Simulation summary

Formula; Space group; Case; lab value; Theory; Result
η-Hf3N2; R-3m; compare: mixture; -; DFT (PBEsol); "volume V from the PBE functional revised for solids (PBEsol) 13.61 Å³/atom; E_form at the PBEsol level -1.572 eV atom⁻¹"
LaMgGeSi; #141; compare: mixture; -; DFT (PBEsol); "volume V from the PBE functional revised for solids (PBEsol) 21.45 Å³/atom; E_form at the PBEsol level -0.668 eV atom⁻¹"
Ba3Ga3N5; C2/c; compare: mixture; volume 17.38 Å³/atom (293 K, diffraction); DFT (PBEsol); "volume V from the PBE functional revised for solids (PBEsol) 17.01 Å³/atom; E_form at the PBEsol level -0.633 eV atom⁻¹"
LuAlO3; #62; compare: mixture; -; DFT (PBEsol); "volume V from the PBE functional revised for solids (PBEsol) 9.90 Å³/atom; E_form at the PBEsol level -3.382 eV atom⁻¹"
TiTaRu2; #225; compare: mixture; -; DFT (PBEsol); "volume V from the PBE functional revised for solids (PBEsol) 14.83 Å³/atom; E_form at the PBEsol level -0.529 eV atom⁻¹"
Hf3Ir; #121; compare: mixture; -; DFT (PBEsol); "volume V from the PBE functional revised for solids (PBEsol) 19.59 Å³/atom; E_form at the PBEsol level -0.524 eV atom⁻¹; largest atomic magnetic moment calculated with the PBEsol functional 0.00 μB"
Cu7Ag; #225; compare: elements; -; DFT (PBEsol); "volume V from the PBE functional revised for solids (PBEsol) 12.06 Å³/atom; E_form at the PBEsol level 0.061 eV atom⁻¹"
Sc6Zr2O; #12; compare: mixture; -; DFT (PBEsol); "volume V from the PBE functional revised for solids (PBEsol) 20.37 Å³/atom; E_form at the PBEsol level -0.654 eV atom⁻¹; largest atomic magnetic moment calculated with the PBEsol functional 0.00 μB"